{"compound": "Ba₂GaSe₄ (barium gallium selenide)", "space_group": "P2₁/c, monoclinic", "method": "rev-vdW-DF2", "average volume per atom [Å3/atom]": 30.4}
{"compound": "cubic yttrium oxide", "method": "RPBE", "rigidity modulus μ of the isotropic aggregate [GPa]": 60.7, "E (polycrystalline average) [GPa]": 157, "Poisson's ratio (polycrystalline average)": 0.296, "C11 [GPa]": 199, "C12 [GPa]": 93.1, "C13 [GPa]": 93.1, "experiment": "shear modulus 66.3 GPa (single crystal, 295 K, Brillouin spectroscopy), Young's modulus 176 GPa (ceramic), Poisson's ratio 0.295 (293 K), C11 233 GPa (cubic, single crystal, 298 K), C12 112 GPa (cubic)"}
{"compound": "spinel cadmium chromium selenide", "space_group": "Fd3̄m, cubic", "method": "PBEsol", "average volume per atom [Å3/atom]": 21.7, "experiment": "volume 22.07 Å³/atom (diffraction)"}
{"compound": "Sr₂Co₂O₅ (strontium cobalt oxide)", "space_group": "Ima2, orthorhombic", "method": "optB88-vdW", "average volume per atom [Å3/atom]": 13.1, "experiment": "volume 13.36 Å³/atom (diffraction)"}
{"compound": "rutile zinc fluoride", "method": "r²SCAN+D3", "average volume per atom [Å3/atom]": 11.4, "experiment": "volume 11.56 Å³/atom (diffraction)"}
{"compound": "UO (uranium monoxide)", "space_group": "Fm3̄m, cubic", "method": "r²SCAN+D3", "heat of formation [eV atom⁻¹]": -2.56}
{"compound": "Co2MnSn", "space_group": "Fm-3m", "method": "HSEsol", "remark": "in its own antiferromagnetic order", "magnetic moment per atom [Bohr magnetons per atom]": 0.00, "experiment": "saturation moment per atom 1.24 μB (low temperature compared to Tc, SQUID magnetometry)"}
{"compound": "Ba2YGaTe5", "space_group": "Cmc21", "method": "LDA", "heat of formation [eV atom⁻¹]": -1.32}
{"compound": "Ta₄AlC₃ (tantalum aluminum carbide)", "space_group": "P6₃/mmc, hexagonal", "method": "vdW-DF-cx", "remark": "without LO-TO splitting", "highest optical phonon frequency at Γ [cm^-1]": 722, "experiment": "highest zone-centre phonon 685 cm⁻¹ (α, highest Raman-active mode, E1g, Raman spectroscopy)"}
{"compound": "GdIr2", "space_group": "Fd-3m", "method": "HSE06+D3", "Gd spin moment [μB]": 7.13}
{"compound": "MnGeO3", "space_group": "Pbca", "method": "r2SCAN", "longitudinal sound velocity [km/s]": 5.79, "transverse sound velocity [km/s]": 3.04, "Debye temperature [K]": 438, "experiment": "Debye temperature 230 K (orthopyroxene (enstatite type), calorimetric, from heat capacity between 15.6 and 29 K); MnGeO3 (ilmenite structure, R-3): longitudinal speed of sound 6.96 km/s (polycrystal), transverse speed of sound 3.61 km/s (polycrystal)"}
{"compound": "L12 Pd₃La", "space_group": "Pm3̄m, cubic", "method": "PBE", "a [angstrom]": 4.231, "experiment": "a = 4.228 Å (diffraction)"}